Computed values

Experimentally, bulk Ge2SSe (alloy, Pnma) has a smallest direct gap of 1.38 eV (polarised absorption and photoreflectance). Calculations on a sheet of Ge2SSe (P21/m) (2 layers) with rev-vdW-DF2 yield a computed smallest direct gap of 1.285 eV.
Experiment gives Al0.5In0.5N (alloy, wurtzite, P63mc) an optical gap of 2.56 eV (film, sputtered on sapphire, degenerate n-type 10^20-10^21 cm-3, Burstein-Moss shifted). With HSE06@PBE, we obtain for a (110) slab of AlInN2 (I-42d, No. 122) (film 5.0 angstroms in thickness) a computed smallest direct gap of 1.837 eV.
In experiments on bulk MgCl2 (R-3m), the band gap is 9.2 eV. With HSE06@PBE, we obtain for a sheet of α-MgCl2 (R-3m) (2 layers) a computed smallest direct gap of 7.334 eV.
Calculations on Al2BN3 (Cmc2_1, No. 36) with PBE0@PBE yield a computed smallest direct gap of 6.840 eV.
Calculations on a (001) slab of SiGe (C2/m, No. 12) (H-capped slab of thickness 20.1 Å) with PBE yield a computed smallest direct gap of 0.972 eV.
Measurements on MgO (rock salt, Fm-3m) find a band gap of 7.7 eV. With HSE06@PBE, we obtain for h-MgO (P63/mmc) a computed smallest direct gap of 4.867 eV.
With PBE+D3(BJ), we obtain for the (110) surface of NaAgO (F-43m) (4.0 Å film) a computed smallest direct gap of 1.506 eV.
Calculations on a (0001) slab of 2H-Ge (H-capped slab of thickness 10.1 Å) with PBE (remark: doubtful: the gap is so narrow that the bands may be crossed or inverted) yield a computed smallest direct gap of 0.115 eV.